Computed values

[r2SCAN+U] K5Ti3O8 [P-1]: net magnetic moment = 0.00 μB per atom
[r2SCAN+rVV10] AgInP₂Se₆ [P3̄1c, #163]: density = 5.14 g/cm³, energy above competing phases = -21 meV/atom, cohesive energy = 3.23 eV/atom
[DFT (r2SCAN)] TiBe₂C₂ [I4/mmm, #139]: volume = 7.5 Å³ per atom
[DD-RSH-CAM with spin-orbit coupling] Rb₂HgSiS₄ [I4̄2m, #121]: calculated excess of the least direct gap over the band gap by DD-RSH-CAM = 0.19 eV
[r2SCAN+rVV10] La₂C₃ [I4̄3d, #220]: formation energy = -0.32 eV per atom
[r2SCAN+D4] Bi₂SeS₂ [R3m, #160]: volume = 27.3 Å³ per atom
[r2SCAN+U] CaMnF₆ [R3̄, #148]: largest atomic moment = 2.49 μB, magnetisation = 0.32 T, lead of parallel spins over the best other order = 0.0 meV per magnetic atom
[r2SCAN+rVV10] Cs₂GeClF₅ [I4mm, #107]: formation energy = -2.82 eV per atom
[r2SCAN+U fit to orders, Monte Carlo] PbMn19O20 [I-4], transition: Curie: Curie temperature by the fit to orders = 189 K
[DFT (r2SCAN)] rock-salt PaC: net magnetic moment = 0.00 μB per atom
[r2SCAN+U] Li₂CuFeO₄ [I4̄m2, #119]: net magnetic moment = 0.00 μB per atom
[r2SCAN+U] CsWF6 [P-1]: formation energy = -2.97 eV per atom [measured: CsWF6 (phase not stated): formation enthalpy -2253 kJ/mol (single crystal)]
[r2SCAN+U] FeCl₂ [C2/m, #12]: density = 3.06 g/cm³, energy above competing phases = -245 meV/atom [measured: FeCl2 (hexagonal, R-3m): density 3.16 g/cm³ (298 K)]
[DFT (r2SCAN)] Nb5Pd2B12 [Immm]: net magnetic moment = 0.00 μB per atom
[hybrid DFT (HSE06)] Tl₂PdCl₄ [P4/mmm, #123]: calculated least direct gap = 2.84 eV
[DFT (r2SCAN)] Ni2Si [C2/m], no spin: volume = 10.7 Å³ per atom [measured: Ni2Si (P63/mmc): volume 10.51 Å³/atom (diffraction)]
[DFT (r2SCAN)] Pt₄AlSi [P31m, #157]: volume = 14.8 Å³ per atom
[DFT (r2SCAN)] Cr(SO₄)(OH) [C2/c, #15]: density = 3.33 g/cm³, energy above competing phases = -9 meV/atom, cohesive energy = 4.57 eV/atom
[DFT (r2SCAN)] Gd3Al11 [Immm]: formation energy = -0.36 eV per atom
[PBEsol+DMFT at 600 K with a fixed double counting, paramagnetic] Hf₂Re₃Fe [P6₃/mmc, #194], double counting: fixed, kelvin: 600: paramagnet's gap by DMFT = 0.0 eV, mass enhancement by DMFT = 1.4, electronic heat capacity coefficient γ by DMFT, per formula unit = 19.2 mJ/(mol K²), paramagnet's largest lasting local moment along one axis by DMFT = 0.9 μB, largest instantaneous local moment along one axis by DMFT = 2.01 μB
[DFT (r2SCAN)] KBiP₂O₇ [P1, #1]: calculated least direct gap = 5.01 eV
[the learned potential PET-MAD (on structures that it relaxed and DFT didn't)] NaLi2Cl3 [Cmc21], ion: Na, by: vacancy: migration barrier for Na by vacancies, by a learned potential = 0.21 eV
[PBE force theorem, Monte Carlo] MnAgAu [Pnma, #62], transition: Curie: Curie temperature by the force theorem = 698 K
[r2SCAN+U] LuFe₂HfO₆ [P1, #1]: formation energy = -2.79 eV per atom